DFT-PBEsol predicts that the chromium iridium silicide CrIr3Si4 in R3 has an a-axis length of 6.691 Å, a length of lattice vector c of 8.088 Å, a calculated density of 11.77 g cm⁻³, an average nearest-neighbour interatomic distance of 2.371 Å and a mean Cr–neighbor distance (13 nearest neighbors) of 2.679 Å.

DFT (LDA) gives Al2CoO4 spinel an a-axis length of 8.010 Å. Experimentally, it has a = 8.105 Å (spinel).

DFT-PBEsol predicts that ordered Ba0.5Sr0.5Si2 in P2/m has an a-axis length of 5.130 Å, a b of 4.007 Å and a length of lattice vector c of 6.947 Å.

DFT-PBEsol predicts that gallium at the zinc position in cesium zinc bromide Cs3ZnBr5 in I4/mcm (substituted fraction x = 1/4) has an a-axis length of 9.535 Å, a length of lattice vector c of 15.16 Å, a mean distance between the dopant and its 4 nearest neighbours of 2.551 Å and a ΔV/V (per-atom volumes) of 1.038 %.

DFT-PBEsol predicts that the scandium tantalum oxide ScTaO4 in I41md has an a-axis length of 6.704 Å, a length of lattice vector c of 6.253 Å, a calculated density of 6.851 g cm⁻³, an average nearest-neighbour interatomic distance of 1.974 Å and a minimum interatomic distance of 1.912 Å.

DFT-r2SCAN gives cadmium at the tin position in Cu-Sn compound Cu3Sn in P63/mmc (substituted fraction x = 1/6) an a-axis length of 5.494 Å, a length of lattice vector c of 4.285 Å, a mean distance between the dopant and its 12 nearest neighbours of 2.738 Å and a ΔV/V (per-atom volumes) of -0.526 %.

DFT-PBEsol predicts that L11 PtCu in R-3m has an a-axis length of 2.699 Å, a length of lattice vector c of 12.80 Å, a calculated density of 15.95 g cm⁻³, an average nearest-neighbour interatomic distance of 2.642 Å and a minimum interatomic distance of 2.642 Å. Experiment gives it a = 2.7, c = 12.9 Å (L1_1 (rhombohedral, ordered)). Experiment gives PtCu (hongshiite, R-3m) a density of 15.63 g/cm³.

DFT-PBE gives calcium at the sodium position in sodium barium palladium hydride NaBaPdH3 in P63/mmc (substituted fraction x = 1/6) an a-axis length of 6.040 Å, a length of lattice vector c of 6.343 Å, a mean distance between the dopant and its 6 nearest neighbours of 2.355 Å and a ΔV/V (per-atom volumes) of 0.712 %.

DFT-r2SCAN gives HInO2 in Pmn21 an a-axis length of 3.299 Å, a b of 4.597 Å, a length of lattice vector c of 5.300 Å, a calculated density of 6.109 g cm⁻³, an average nearest-neighbour interatomic distance of 1.432 Å and a minimum interatomic distance of 1.030 Å. When it is measured, a = 3.27, b = 4.56, c = 5.26 Å (diffraction, on the paper's own axes) and the density is 6.25 g/cm³ (X-ray density).

DFT-PBE predicts that chlorine at the sulfur position (site 2 of 2) in ordered SnS1.5Te0.5 in Ima2 (8.33% Cl substitution) has an a-axis length of 7.905 Å, a b of 10.80 Å, a length of lattice vector c of 7.618 Å, a mean distance between the dopant and its 3 nearest neighbours of 2.850 Å and a ΔV/V (per-atom volumes) of 1.309 %.

DFT-PBEsol gives β-AlLi in Fd-3m an a-axis length of 6.340 Å. Experiment gives AlLi (Fd-3m) a = 6.37 Å (δ, cubic).

DFT-PBEsol gives low quartz (SiO2) an a-axis length of 4.948 Å, a length of lattice vector c of 5.441 Å, a calculated density of 2.595 g cm⁻³, an average nearest-neighbour interatomic distance of 1.621 Å and a minimum interatomic distance of 1.621 Å. In the lab, it shows a = 4.914, c = 5.406 Å (diffraction) and a density of 2.65 g/cm³ (β-quartz (low-temperature form, trigonal), 293 K).

DFT-PBE predicts that the gallium aluminum nitride GaAl5N6 in Cm has an a-axis length of 11.49 Å, a b of 3.143 Å and a length of lattice vector c of 7.432 Å.

PBE+D3(BJ) gives the tantalum tin selenide TaSn3Se8 in P2/m an a-axis length of 5.989 Å, a b of 3.721 Å and a length of lattice vector c of 13.49 Å.

DFT-PBEsol predicts that the rhenium boride Re7B3 in P63mc has an a-axis length of 7.487 Å and a length of lattice vector c of 4.881 Å. Experiment gives Re7B3 (P63mc) a = 7.504 Å (hexagonal).

DFT-PBEsol predicts that AlIn2Sb2As in Imm2 has an a-axis length of 4.403 Å, a b of 13.28 Å, a length of lattice vector c of 6.217 Å, a calculated density of 5.255 g cm⁻³, an average nearest-neighbour interatomic distance of 2.612 Å and a minimum interatomic distance of 2.538 Å.

DFT-PBE predicts that O substituting for N in willemite-II Si3N4 in I-43d (1 in 16) has an a-axis length of 6.509 Å, a mean distance between the dopant and its 3 nearest neighbours of 1.836 Å and a ΔV/V (per-atom volumes) of 0.954 %.

DFT-PBE predicts that Zr substituting for Nb (site 2 of 2) in TaNb3Al12 in Pmmm (1 in 6) has an a-axis length of 3.865 Å, a b of 7.727 Å, a length of lattice vector c of 8.668 Å, a mean distance between the dopant and its 12 nearest neighbours of 2.868 Å and a ΔV/V (per-atom volumes) of 1.224 %.

DFT-PBEsol predicts that Pt3Pd2 in C2/m has an a-axis length of 4.755 Å, a b of 2.757 Å, a length of lattice vector c of 11.38 Å, a calculated density of 17.94 g cm⁻³, an average nearest-neighbour interatomic distance of 2.747 Å and a mean Pd–neighbor distance (12 nearest neighbors) of 2.751 Å.

DFT-PBEsol gives bismuth at the silicon position in ZnHgSiSe4 in I-4 (substituted fraction x = 1/5) an a-axis length of 5.484 Å, a length of lattice vector c of 11.59 Å, a mean distance between the dopant and its 4 nearest neighbours of 2.731 Å and a ΔV/V (per-atom volumes) of 2.590 %.

DFT-PBE predicts that tantalum at the titanium position in Ti-Al compound TiAl3 in C2/m (substituted fraction x = 1/8) has an a-axis length of 5.510 Å, a b of 5.510 Å, a length of lattice vector c of 8.793 Å, a mean distance between the dopant and its 12 nearest neighbours of 2.835 Å and a ΔV/V (per-atom volumes) of 0.087 %.

DFT-PBE predicts that gallium at the tin position in TiSn2GeSe8 in P-4 (substituted fraction x = 1/4) has an a-axis length of 6.027 Å, a length of lattice vector c of 10.23 Å, a mean distance between the dopant and its 4 nearest neighbours of 2.447 Å and a ΔV/V (per-atom volumes) of -3.621 %.

DFT-PBEsol predicts that zinc at the aluminum position in Ta-Os-Al compound TaOs2Al in Fm-3m (substituted fraction x = 1/8) has an a-axis length of 6.172 Å, a mean distance between the dopant and its 8 nearest neighbours of 2.693 Å and a ΔV/V (per-atom volumes) of 0.017 %.

DFT-PBE predicts that Al2Ga2N3P in Cm has an a-axis length of 12.34 Å, a b of 3.356 Å and a length of lattice vector c of 5.800 Å.